Compound & Space group & Case & lab value & Theory & Remark & Computed band gap E$_{g}$ [eV] \\
\hline
CoPtRuSi$_{6}$ & P$\bar{3}$m1 & 0% unlike-species pairs, P$\bar{3}$m1 ordering & - & revPBE & - & 0.0 \\
AlGa$_{2}$In$_{3}$N$_{6}$ & Cm & - & - & PBE & - & 0.5 \\
ordered Zr$_{0.5}$Ti$_{0.5}$Si & Pmc2$_{1}$ & -2% uniaxial strain parallel to [100] & - & LDA & - & 0.0 \\
CdMn$_{2}$Te$_{4}$Zn & Cm & - & - & PBE+U & - & 1.0 \\
3R-indium monoselenide & - & - & band gap = 1.25 eV (γ, single crystal, 298 K, PL peak energy, exfoliated multilayer flake about 20 nm thick, photoluminescence) & HSE06+D3(BJ)-ATM & - & 1.0 \\
CuH$_{2}$Li & P6$_{3}$/mmc & - & - & optB88-vdW & doubtful: so small a gap may close between the k-points & 0.1 \\
BaSrTi$_{2}$O$_{6}$ (BST50) & Pm & +3% strain along [100], no Poisson relaxation & Ba0.5Sr0.5TiO3 (alloy, Pm-3m): optical gap = 3.05 eV (film, spin-coated at 5500 rpm on Si(100), annealed 850 C, reflectance Tauc plot) & PBE & - & 2.2 \\
Ruddlesden-Popper Sr2TiO4 & I4/mmm & +0.75% biaxial strain in the (100) plane & unstrained Sr2TiO4 (I4/mmm): band gap = 3.52 eV (powder, 295 K, diffuse reflectance) & PBEsol & - & 2.0 \\